HSE06 predicts that Ca2PCl (R-3m) has a computed direct gap Eg^dir of 2.55 eV.
HSE06 predicts that CuAuI4 (C2/c) has a computed direct gap Eg^dir of 0.80 eV.
HSE06 gives monoclinic B1 Cu1 S3 Zn1 (Cc) a computed direct gap Eg^dir of 3.20 eV.
HSE06 gives BaIn2As2 (P63/mmc) a computed direct gap Eg^dir of 0.08 eV.
HSE06 gives monoclinic Ir1 S1 Sn1 (P21/c) a computed direct gap Eg^dir of 1.48 eV.
HSE06 gives MoNCl3 (P-1) a computed direct gap Eg^dir of 2.75 eV.
HSE06 gives rhombohedral Cu3 K3 Sb2 (R-3m) a computed direct gap Eg^dir of 1.82 eV.
r2SCAN+U predicts that triclinic Al1 Fe1 Nb1 O6 (P1) has a computed direct gap Eg^dir of 0.62 eV.
HSE06 predicts that tetragonal Cs1 In2 Na1 Te4 (I422) has a computed direct gap Eg^dir of 2.02 eV.
HSE06 predicts that TlYS2 (P63/mmc) has a computed direct gap Eg^dir of 3.13 eV and a theoretical density of 5.65 g/cm3.
HSE06 gives monoclinic Rb3 Sc3 Se10 Sn2 (C2/m) a computed direct gap Eg^dir of 1.25 eV.
HSE06 predicts that orthorhombic Bi1 I1 O2 Sn1 (Cmcm) has a computed direct gap Eg^dir of 2.50 eV and a theoretical density of 7.49 g/cm3.
HSE06 gives K2W3Mo3S6 (P-6) a computed direct gap Eg^dir of 0.67 eV.
HSE06 predicts that magnesium aluminum oxide spinel (Fd-3m) has a computed direct gap Eg^dir of 7.19 eV.
HSE06 predicts that rhombohedral strontium hafnate (SrHfO3) (R-3c) has a computed direct gap Eg^dir of 5.79 eV. When SrHfO3 (Pnma) is measured, the band gap is 6.1 eV (film, spectroscopic ellipsometry).
r2SCAN+rVV10 predicts that trigonal K2 Se3 Te1 (P-3) has a computed direct gap Eg^dir of 2.32 eV.